First-principles data

compound  space group  case  lab value  method  remark  result
BaNi2As2O8  R-3  -  -  PW91  -  net magnetic moment 0.00 μB per atom
Pt  Fm-3m  -  volume = 15.08 Å³/atom (diffraction)  vdW-DF-cx  -  volume 15.2 Å³ per atom
CaZrSb2  R-3m  on the lattice of CaZrBi2  -  DFT (LDA)  -  density of states within about 0.2 eV of the Fermi level 0.253 states/eV per atom; mean Fermi velocity 5.818 10⁵ m/s
W2VSi6  C2/m  -  -  DFT-PBEsol  -  volume 13.2 Å³ per atom
AlB3N4  P-6m2  at 2 GPa  -  DFT (LDA)  -  mean electron effective mass 0.53 electron masses
SnSi3C4  P3m1  +1.5% biaxial strain in the (0001) plane  -  DFT-PBEsol  -  static dielectric constant 11.6
TaMoS4  P-6m2  -  -  LAK  doubtful: it includes the strain energy of another functional's geometry  formation energy -1.03 eV per atom
La2CoAlO6  P4/mmm  -  -  WC  doubtful  largest spin moment on one atom 1.002 μB
Ge9Si  I-4m2  -  -  DFT-r2SCAN  -  hole mass (harmonic mean over directions) 0.074 m_e
wurtzite SiGe  -  -  -  DFT-PBEsol  -  longitudinal speed of sound in a polycrystal 6.323 km/s; transverse speed of sound in a polycrystal 3.806 km/s; elastic Debye temperature 452.8 K
BaCaTi2O6  P4/mmm  -  -  MACE-MPA-0 (machine-learned potential)  -  volume 12.4 Å³ per atom
BiP  P-6m2  -  -  DFT-PBE  -  volume 25.6 Å³ per atom
Al2NP  R3m  -  -  DFT-PBE  -  volume 15.3 Å³ per atom
Ge3Si3N8  R-3m  +2.4% uniaxial strain along [0001], other dimensions held  -  DFT-PBEsol  -  mean distance to the nearest neighbour 1.898 Å; shortest distance from Ge to its first shell of neighbours 1.879 Å; longest distance from Ge to its first shell of neighbours 1.979 Å
wurtzite ZnSe  P6_3mc  -2.4% biaxial strain in the (10-10) plane  unstrained ZnSe (zinc blende, F-43m): highest zone-centre phonon = 205 cm⁻¹ (powder, 300 K, Raman scattering)  PBEsol+D3  without LO-TO splitting  highest zone-center phonon frequency 246 cm⁻¹
HgZn7SeTe7  Pm  +2% uniaxial strain along [001]  -  rSCAN  -  computed band gap 0.88 eV
MnTc2VO8  Cmcm  -  -  PBE+U  -  lattice constant a 5.829 Å; lattice constant b 13.69 Å; lattice constant c 6.570 Å
HfMoN2  P-6  +3% uniaxial strain along [0001]  -  DFT-PBE  -  lattice constant a 5.243 Å; lattice constant c 6.035 Å; density 10.49 g/cm³; mean distance to the nearest neighbour 2.073 Å; shortest distance from Mo to its first shell of neighbours 1.996 Å; longest distance from Mo to its first shell of neighbours 2.209 Å
CuAu-ordered Ga2AsSb  P-4m2  -2.4% biaxial strain in the (001) plane  -  DFT-PBEsol  without LO-TO splitting  highest zone-center phonon frequency 253 cm⁻¹
Ba3ZrTi2O9  Cmmm  -3% uniaxial strain along [100]  -  DFT-PBE  -  volume 13.5 Å³ per atom
B2 CsBr  -  at 1 GPa  CsBr (Pm-3m) at ambient pressure: band gap = 7.3 eV  SCAN  -  computed smallest direct gap 5.338 eV
CuTe  Fm-3m  -  -  AM05  -  density of states within about 0.2 eV of the Fermi level 0.490 states/eV per atom; mean Fermi velocity 9.576 10⁵ m/s
In2AlP3  P3m1  -0.8% uniaxial strain along [0001]  -  DFT-PBE  -  lattice constant a 4.107 Å; lattice constant c 9.976 Å; density 3.983 g/cm³; mean distance to the nearest neighbour 2.468 Å; shortest distance from In to its first shell of neighbours 2.536 Å; longest distance from In to its first shell of neighbours 2.573 Å
InTe  P63/mmc  -2.4% biaxial strain in the (0001) plane  InTe (P63/mmc): band gap = 2.1 eV (film, 1 layer, scanning tunnelling spectroscopy)  r²SCAN+rVV10  -  computed smallest direct gap 1.151 eV